Computed values

ordered ZnS₀.₅Se₀.₅ [R3m, no. 160], Al replacing Zn (next to 3 S and 1 Se), 1 out of 14; PBEsol; lattice constant a 3.921 Å; lattice constant c 19.08 Å; mean distance from the doped site to its 4 nearest neighbours 2.349 Å; change in volume per atom 1.871 %
m-ZrLi₂O₃; MACE-MPA-0 (machine-learned potential); formation energy -2.8 eV/atom [expt.: formation enthalpy -1760.2 kJ/mol (298.15 K)]
diamond cubic Si [Fd-3m, no. 227], (111) surface, 15.7 Å layer with hydrogen surface passivation; LDA; ionization potential 4.8 eV
Si₃AsP₂, nanosheet; LDA; electron affinity 4.3 eV
Re [Cmcm]; PBE; volume 15 Å³/atom [expt.: Re (P63/mmc): volume 14.71 Å³/atom (diffraction)]
WMoSe4 [P-6m2], neutral Se vacancy (next to 3 W), under -1.6% of biaxial strain in the (0001) plane, 24-atom cell; PBE+D3(BJ); calculated widest gap near the Fermi level 0.675 eV; calculated gap between filled and empty levels 0.675 eV [expt.: Mo0.5W0.5Se2 (monolayer, P63/mmc): optical gap 1.57 eV (monolayer, 300 K, photoluminescence)]
Bi₂Sb₂SeSTe₄ [Cm, no. 8], nanosheet, 3-layer-thick film; PBE+D3(BJ) (remark: doubtful: the gap is so narrow that the bands may be crossed or inverted); calculated band gap 0.1 eV
delafossite CoPdO₂, neutral vacant Co site, 28-atom cell, chemical potentials of the pure elements; PBE; formation energy 2.9 eV